formula, symmetry, expt., method, remark, volume [Å³ per atom]
In3Ga2AsSb4, "Cm, no. 8", -, GGA-PBE, -, 32.4
AgTaO3, "R-3c, no. 167", AgTaO3 (R3c): volume 12.10 Å³/atom (diffraction), GGA-PBEsol, -, 12.0
ZrSnGeSiO8, "P-1, no. 2", -, GGA-PBE, -, 10.9
In2GaAs2Sb, "Imm2, no. 44", -, PET-MAD-S 1.6 (machine-learned potential), -, 28.5
orthorhombic tridymite (SiO2), C2221, volume 15.08 Å³/atom (diffraction), Vashishta (force field), -, 14.4
NaLiTaNbO6, R3, -, MACE-MPA-0 (machine-learned potential), -, 11.8
LiNbO3-type MnSnO3, -, MnSnO3 (R-3): volume 12.02 Å³/atom (diffraction), GGA-PBE, not the ground state, 12.2
HfZrSn2S8, "Pm, no. 6", -, r²SCAN+D3(BJ)-ATM, -, 23.2
AlIn3PAs3, "Amm2, no. 38", -, SevenNet-l3i5 (machine-learned potential), -, 27.3
TaVO5, Pmn21, TaVO5 (Pnma): volume 16.19 Å³/atom (diffraction), RPBE, -, 13.6
HfTi3N4, C2/m, -, PET-MAD-S 1.6 (machine-learned potential), -, 10.1
chalcopyrite CuGaSe2, I-42d, "volume 21.76 Å³/atom (293 K, diffraction)", WC, -, 22.2
ZnHg3Cd4Te8, C2, -, GGA-PBEsol, -, 33.5
Fe2MnPtNi4, Pmm2, -, GGA-PBEsol, -, 11.5
Ag2HgSiTe4, "I-42m, no. 121", -, PET-MAD-S 1.6 (machine-learned potential), -, 31.7
alpha-AgF2, "Pbca, no. 61", volume 13.59 Å³/atom (diffraction), vdW-DF, -, 15.7